[WC] V2Te2P, sheet: DOS within ~0.2 eV of EF = 0.654 states/eV per atom
[PBE] bcc Fe: volume = 11 Å3/atom; vs measured: volume 11.64 Å³/atom (10 K, diffraction)
[LDA] SnPbSTe [P4/mmm, tetragonal]: volume = 28 Å3/atom
[r2SCAN] La2ScAlO6 [P4/mmm], at 4 GPa: hole effective mass mh* harmonically averaged over directions = 0.759 m0
[PBE+U] Mn₂V₄O₉F₃ [Amm2, orthorhombic]: volume = 11 Å3/atom
[optB88-vdW] WMoSe4, sheet, on the lattice of WMoS4: electron effective mass = 0.61 m0
[MACE-MPA-0 (machine-learned potential)] MoB₄ [Immm, orthorhombic]: Debye temperature from elastic constants = 1005 K
[SevenNet-l3i5 (machine-learned potential)] trigonal YOF, started as C2/m: volume = 14 Å3/atom; vs measured: volume 13.10 Å³/atom (diffraction)
[r2SCAN] Pd₂Cd [Fd3̄m, cubic]: enthalpy of formation = -0.2 eV per atom
[LDA] polar orthorhombic HfO₂ [Pca2₁, orthorhombic], +1% uniaxial strain along [100]: calculated smallest direct gap = 4.479 eV; vs measured: unstrained HfO2 (monoclinic, P21/c): smallest direct gap 5.61 eV (powder, 300 K, diffuse reflectance)
[r²SCAN+D3(BJ)] orthorhombic SiSe₂, +0.5% biaxial strain in the (100) plane: a-axis lattice constant = 5.926 Å, b lattice parameter = 9.720 Å, length of lattice vector c = 5.868 Å, density = 3.656 g/cm³, ⟨dNN⟩ = 2.282 Å, shortest Si nearest-neighbour distance = 2.282 Å; vs measured: SiSe2 (Ibam): a = 5.76, b = 6.03, c = 9.76 Å (diffraction, on the paper's own axes); unstrained SiSe2 (Ibam): density 3.65 g/cm³
[GW (G0W0 from PBE)] Ge₃ZrO₈ [P4̄m2, tetragonal]: calculated smallest direct gap = 2.993 eV
[MACE-MPA-0 (machine-learned potential)] Mo₇W [P2/m, monoclinic], +1.6% biaxial strain in the (100) plane, other dimensions held: strain energy per atom = 16.27 meV/atom, direction-averaged in-plane stress σip (positive for tension) = 9.857 GPa
[r2SCAN] SnSi6C7 [R3m], +1% biaxial strain in the (0001) plane: a-axis lattice constant = 3.180 Å, length of lattice vector c = 54.19 Å, density = 3.897 g/cm³, ⟨dNN⟩ = 1.896 Å, shortest C nearest-neighbour distance = 1.840 Å, d_max from C to its first coordination shell = 2.053 Å
[PBEsol] VTiGe₂Si₂ [F222, orthorhombic], on the lattice of TiTaGe2Si2: ⟨dNN⟩ = 2.580 Å, mean distance d_avg of the 10 nearest atoms from the V site = 2.727 Å
[PBE] Sr2PtO2S2 [Imm2]: density = 5.764 g/cm³, ⟨dNN⟩ = 2.283 Å, a-axis lattice constant = 4.126 Å, b lattice parameter = 4.600 Å, length of lattice vector c = 14.16 Å, mean distance d_avg of the 3 nearest atoms from the Pt site = 2.085 Å